We ran PBEsol on InCu₇O₄ (indium copper oxide) (space group P2/m) (external pressure of 8 GPa) (remark: doubtful) and found that its volume per atom is 12.2 Å3/atom.

When LiBiO₃ (lithium bismuth oxide) (space group R3c) (external pressure of 12 GPa) is calculated with LDA, the volume per atom is 10.3 Å3/atom.

When GaSbTe3 (space group Immm) (at 4 GPa) is calculated with PBE, the volume per atom is 27.9 Å3/atom.

We ran PBEsol on SrAg4AsSb (space group R3m) (-1.6% uniaxial strain along [0001]) and found that its volume per atom is 21.1 Å3/atom.

We ran r²SCAN+D3(BJ) on InGaS₂ (indium gallium sulfide) (space group P3m1) and found that its volume per atom is 23.8 Å3/atom.

When Ga₅AlAs₆ (gallium aluminum arsenide) (space group Cm) ((001) biaxial strain, ε = -0.5%) is calculated with CHGNet 0.3.0 (machine-learned potential), the volume per atom is 23.7 Å3/atom.

We ran PET-OMAD-S (machine-learned potential) on Na₂SO₄-V ((001) biaxial strain, ε = +1.5%) and found that its volume per atom is 13.1 Å3/atom. In experiments on unstrained Na2SO4 (Fddd), the volume is 12.67 Å³/atom (diffraction).

When NiAuSn₈ intermetallic (space group C222) is calculated with MACE-MPA-0 (machine-learned potential), the volume per atom is 24.7 Å3/atom.

We ran PBEsol on C15b Laves phase MgCu₄Sn (-1% strain applied along the [110] axis) and found that its volume per atom is 14.0 Å3/atom.

We ran PBEsol on Cs₂SnGeI₆ (space group P4/m) and found that its volume per atom is 42.9 Å3/atom.

We ran PET-OMAD-S (machine-learned potential) on In₃Al₃PAs₅ (space group P3m1) ((0001) biaxial strain, ε = +3%) and found that its volume per atom is 26.1 Å3/atom.

We ran SevenNet-0 (machine-learned potential) on CdZnO₂ (cadmium zinc oxide) (space group P3m1) and found that its volume per atom is 14.6 Å3/atom.